InCl$_{3}$ (P6$_{3}$/mmc) by HSE06+D3 -> theoretical smallest valence-to-conduction band separation at the same k-point 4.41 eV, calculated density 3.14 g/cm^3, formation energy with respect to competing phases 158 meV per atom [lab value: InCl3 (monoclinic, C2/m): density 3.45 g/cm³ (293 K)]
Mg$_{2}$P$_{2}$Se$_{6}$ (R-3) by r²SCAN with independent particles and HSE06's gap, at 589 nm -> optical birefringence at λ = 589 nm (provided ħω is below the direct bandgap) 0.441, refractive index n at 589 nm (below the direct band gap) 2.59
YbRh2P2 (I4/mmm) by PBEsol -> ρ$_{ph}$(300 K) along the most conductive axis 11.44 μΩ-cm, resistivity anisotropy ρ$_{max}$/ρ$_{min}$ 2.65, square-wire resistivity ρ (w = 8 nm, T = 300 K) 21.3 μΩ-cm
Pb2PoSe (R-3m) by r²SCAN+rVV10 -> calculated density 8.99 g/cm^3, formation energy with respect to competing phases 18 meV per atom, cohesive energy per atom 3.32 eV atom⁻¹
SrZnGe$_{2}$O$_{6}$ (C2/m) by HSE06 -> cell volume per atom 13.0 Å^3/atom
Ag$_{3}$(SeO$_{4}$)Cl (P-43m) by HSE06 -> theoretical bandgap 2.25 eV
SrCaPd$_{2}$ (Fm-3m) by r2SCAN -> net magnetization 0.00 μB/atom
CeNF (R-3m) by HSE06 -> theoretical bandgap 2.12 eV
B1 ZrC by PBEsol, Reuss's bound at 300 K -> bulk modulus in the Reuss approximation at 300 K calculated with the PBEsol functional 230 GPa [lab value: bulk modulus 223 GPa (rock salt, single crystal, from measured single-crystal elastic constants)]
ZnNb2S4 (F-43m) by r2SCAN -> cell volume per atom 19.1 Å^3/atom
Y$_{2}$SnTe$_{5}$Se$_{2}$ (Cmcm) by r²SCAN+rVV10 -> cell volume per atom 28.4 Å^3/atom
LaTiTaO$_{6}$ (P312) by r2SCAN -> formation energy from the elements -3.47 eV atom⁻¹
CsIn$_{3}$ (P6$_{3}$/mmc) by r²SCAN+rVV10 -> cell volume per atom 39.5 Å^3/atom [lab value: CsIn3 (I-4m2): volume 34.77 Å³/atom (diffraction)]
TaI$_{2}$ClF$_{6}$ (C2/c) by rev-vdW-DF2 -> net magnetization 0.00 μB/atom
BaSrGe$_{6}$ (P-6m2) by r2SCAN -> net magnetization 0.00 μB/atom
Pt$_{2}$AlP (Pmn2$_{1}$) by r2SCAN -> calculated density 12.07 g/cm^3, electronic density of states at the Fermi level N(E$_{F}$) 0.253 per eV per atom
alpha-NaFeO2-type SrHfN2 (R-3m) by r2SCAN -> m$_{h}$* along the heaviest direction 1.10 mₑ, vertical energy spacing from the valence band edge to the next band below 0.00 eV, closest approach in energy of the next band to the lowest conduction band in the vicinity of the CBM 4.58 eV, minimum energy spacing between the highest and second-highest valence bands near the band edge 0.00 eV, magnitude of the exchange splitting of the conduction band edge 0.00 eV, energy separation between the VBM and the opposite-spin valence band edge 0.00 eV
YPoSe (Immm) by r²SCAN+rVV10 -> calculated density 7.15 g/cm^3, formation energy with respect to competing phases 57 meV per atom, cohesive energy per atom 4.71 eV atom⁻¹, electronic density of states at the Fermi level N(E$_{F}$) 0.16 per eV per atom
SnGeF$_{6}$ (P3) by r2SCAN -> formation energy from the elements -2.56 eV atom⁻¹
Mg(BH$_{4}$)$_{2}$ (I-4m2) by evGW0 from r²SCAN -> evGW0 direct band gap 10.83 eV
ZrAl$_{2}$ (Fd-3m) by r2SCAN -> theoretical bandgap 0.00 eV [lab value: ZrAl2 (P63/mmc): band gap 0 eV (a metal, no gap)]
K2Na6Ni3Ga4 (P-3m1) by r²SCAN+rVV10 -> calculated density 2.46 g/cm^3, formation energy with respect to competing phases 51 meV per atom, cohesive energy per atom 2.52 eV atom⁻¹, electronic density of states at the Fermi level N(E$_{F}$) 0.47 per eV per atom
Rb$_{4}$OF$_{2}$ (Cmmm) by r2SCAN -> cell volume per atom 26.8 Å^3/atom
MgAu$_{2}$O$_{4}$ (C2/c) by r2SCAN -> net magnetization 0.00 μB/atom